Calculated properties

With HSE, we obtain for ZnC₂O₄ (zinc(II) oxalate) (P2₁/c) (remark: relaxed again to a volume 8% larger than its try's) a bulk modulus in HSE06 of 45 GPa, a shear modulus in HSE06 of 30 GPa and a Young's modulus in HSE06 of 73 GPa.

Calculations on Zn₃NaRbO₄ (Cm) with HSE yield a bulk modulus in HSE06 of 86.3 GPa, a shear modulus in HSE06 of 39 GPa and a Young's modulus in HSE06 of 101 GPa.

Calculations on 2H-BaNiO3 (P63/mmc) with HSE yield a bulk modulus in HSE06 of 96.7 GPa, a shear modulus in HSE06 of 25 GPa and a Young's modulus in HSE06 of 69 GPa.

Calculations on CdCu₂SiTe₂S₂ (C2) with HSE06+D3 yield a bulk modulus in HSE06 of 70 GPa, a shear modulus in HSE06 of 26 GPa, a Young's modulus in HSE06 of 70 GPa, a mean sound speed of 2.46 km/s and a shear modulus of the softest plane and direction of 14.7 GPa.

Calculations on GaCdCuS₃ (Cm) with HSE06+D3 yield a bulk modulus in HSE06 of 79 GPa, a shear modulus in HSE06 of 27 GPa, a Young's modulus in HSE06 of 73 GPa, a mean sound speed of 2.702 km/s and a shear modulus of the softest plane and direction of 14.4 GPa.

Calculations on LuSb₃O₉ (Cc) with HSE (remark: relaxed again to a b axis 7% longer than its try's) yield a bulk modulus in HSE06 of 113 GPa, a shear modulus in HSE06 of 37 GPa and a Young's modulus in HSE06 of 100 GPa.

Calculations on CuY₂S (Cmcm) with HSE yield a bulk modulus in HSE06 of 81.8 GPa, a shear modulus in HSE06 of 35 GPa and a Young's modulus in HSE06 of 91 GPa.

Measurements on MgSiN2 (Pna21) find a bulk modulus of 184 GPa (powder), a shear modulus of 113 GPa (powder) and a Young's modulus of 281 GPa (powder). With HSE, we obtain for orthorhombic magnesium silicon nitride a bulk modulus in HSE06 of 188.5 GPa, a shear modulus in HSE06 of 114 GPa and a Young's modulus in HSE06 of 285 GPa.

Experimentally, ZnSnP2 (I-42d) has a bulk modulus of 69.4 GPa (chalcopyrite, 298 K). Calculations on chalcopyrite ZnSnP2 (I-42d) with HSE yield a bulk modulus in HSE06 of 72.7 GPa, a shear modulus in HSE06 of 43 GPa and a Young's modulus in HSE06 of 107 GPa.

Calculations on CaB₂C₆ (Fmm2) with HSE yield a bulk modulus in HSE06 of 140 GPa, a shear modulus in HSE06 of 89 GPa and a Young's modulus in HSE06 of 221 GPa.

Calculations on PaTlO₃ (Pm-3m) with HSE yield a bulk modulus in HSE06 of 153 GPa, a shear modulus in HSE06 of 64 GPa and a Young's modulus in HSE06 of 169 GPa.

Calculations on ordered Cd₀.₂Zn₀.₈Se (I-4m2) with HSE06+D3 yield a bulk modulus in HSE06 of 66 GPa, a shear modulus in HSE06 of 26 GPa, a Young's modulus in HSE06 of 68 GPa, a mean sound speed of 2.418 km/s and a shear modulus of the softest plane and direction of 15.4 GPa.

Calculations on Cd₃Cu₂P₁₀ (R3m) with HSE yield a bulk modulus in HSE06 of 68 GPa, a shear modulus in HSE06 of 45 GPa and a Young's modulus in HSE06 of 110 GPa.

With HSE, we obtain for RhLa₂Si₃ (P6/mmm) a bulk modulus in HSE06 of 102 GPa, a shear modulus in HSE06 of 65 GPa and a Young's modulus in HSE06 of 160 GPa.